[WC] hexagonal La₂GaAl₂Ge in P-6m2, biaxially strained by +1% in the (0001) plane: DOS within ~0.2 eV of EF = 0.454 states/eV per atom, E_strained − E_unstrained = 2.427 meV atom⁻¹, avg. in-plane stress (+ = tension) = 1.647 GPa
[MVS] NbRhSi in F-43m, on the lattice of NbRhGe: theoretical band gap Eg = 0.71 eV
[GW (G0W0@r²SCAN)] rhombohedral Co₄P₄SeS₃ in R3, biaxially strained by -1.2% in the (10-10) plane: theoretical band gap Eg = 1.98 eV
[B1WC] monoclinic BeZnTeS in Cm (remark: doubtful: it includes the strain energy of another functional's geometry): energy relative to the composition-weighted average of BeZnS₂ and BeZnTe₂ in their Cm forms = 60.18 meV atom⁻¹
[MACE-MPA-0 (machine-learned potential)] tetragonal TaAuNi₂ in I4/mmm: compression modulus = 222 GPa
[PET-OMat-S (machine-learned potential)] tetragonal CoPt₈ in I4/mmm, under an applied pressure of 10 GPa: softest optical mode frequency at q = 0 (negative if unstable) = 95.48 cm⁻¹
[BLYP] trigonal HfPt₂O₆ in P-31m: softest optical mode frequency at q = 0 (negative if unstable) = 146.8 cm⁻¹
[r2SCAN] trigonal Pt₃AuInSn in P3m1: average volume per atom = 17.4 Å3/atom
[PET-OMat-S (machine-learned potential)] cubic Ir₂CuSn in Fm-3m: modulus of rigidity (Hill average) = 69.79 GPa, E_Hill = 188.0 GPa, c11 = 259.7 GPa, c12 = 176.7 GPa, c44 = 98.91 GPa, Voigt-Reuss-Hill Poisson ratio ν_VRH = 0.347
[r2SCAN] tetragonal TaAl in P4/nmm, with the lattice vectors of WAl: basal-plane ρλ = 6.912 10⁻¹⁶ Ω m², ρ0λ along c = 12.41 10⁻¹⁶ Ω m²
[PBEsol] triclinic KGaGeSe₃S in P1: theoretical band gap Eg = 2.15 eV
[HSE06] trigonal TaWSi₂C₄ in P3m1: softest optical mode frequency at q = 0 (negative if unstable) = 76.66 cm⁻¹
[PBEsol] rhombohedral ordered Mg₀.₅Cd₀.₅O in R-3m: static refractive index n(0) averaged over directions = 2.180, double refraction (ne − no) = 0.041
[r2SCAN] ZrWN in Imma: average volume per atom = 13.5 Å3/atom
[rVV10] monoclinic Sn₂TeS₂ in C2/m (remark: doubtful: the cell and its end members may not have kept one structure): energy relative to the composition-weighted average of Sn₂Te₃ and Sn₂S₃ in their P-3m1 forms = 4.530 meV atom⁻¹
[N12] orthorhombic BaNb₂O₆ in Pbam: average volume per atom = 13.6 Å3/atom [experiment: BaNb2O6 (P21/c): volume = 13.86 Å³/atom (diffraction)]